First-principles data

| formula | symmetry | case | theory | result | experiment |
|---|---|---|---|---|---|
| AlHf3N | Cmcm | Cd substitutional on Al, 1/6 substitution | vdW-DF3-opt2 | electronic density of states near the Fermi level (within about 0.4 eV) 0.539 states/eV per atom | - |
| AgNi4La2Si3 | P-4m2 | - | HISS | electronic density of states near the Fermi level (within about 0.4 eV) 0.462 states/eV per atom | - |
| NiCoCuS4 | Imma | neutral Co-on-Ni antisite defect, 28-atom supercell | HSEsol | electronic density of states near the Fermi level (within about 0.4 eV) 0.165 states/eV per atom | - |
| Cu3AsS4 | P-43m | Li substituting for As, 1 in 8 | r2SCAN | electronic density of states near the Fermi level (within about 0.4 eV) 0.439 states/eV per atom | - |
| Al3W | C2/m | Zr substitutional on W (11-fold site), 25% Zr doping | r²SCAN+SOC | electronic density of states near the Fermi level (within about 0.4 eV) 0.323 states/eV per atom | - |
| NiKCs2F6 | Fm-3m | - | OFR2 | electronic density of states near the Fermi level (within about 0.4 eV) 0.279 states/eV per atom; spin polarisation near the Fermi level 99.42 %; largest on-site spin moment 0.837 μB | - |
| RbO8 | P-1 | Ba substitutional on Rb, 16.7% Ba doping | r²SCAN+D3(BJ) | electronic density of states near the Fermi level (within about 0.4 eV) 0.292 states/eV per atom | - |
| Al5V4 | I4/mmm | W substitutional on vanadium, 1/12 substitution | optB86b-vdW | electronic density of states near the Fermi level (within about 0.4 eV) 0.744 states/eV per atom | - |
| CaYPt2 | Fm-3m | Ir substituting for Pt, 1 in 16 | LDA | electronic density of states near the Fermi level (within about 0.4 eV) 0.417 states/eV per atom | - |
| Zn11NiY | P-1 | neutral Ni-on-Zn antisite defect (next to 10 Zn), 26-atom supercell | PBEsol | electronic density of states near the Fermi level (within about 0.4 eV) 0.407 states/eV per atom | - |
| BaMg4Ge2Si | P4/mmm | - | r2SCAN | electronic density of states near the Fermi level (within about 0.4 eV) 0.145 states/eV per atom | - |
| bilayer manganite Mn2LaSr2O7 | - | - | HSE06 | electronic density of states near the Fermi level (within about 0.4 eV) 0.044 states/eV per atom; spin polarisation near the Fermi level 100 %; largest on-site spin moment 3.208 μB | ordered moment 2.63 μB (bilayer Ruddlesden-Popper, tetragonal, type-A AFM, for Mn, 20 K, single crystal neutron diffraction) |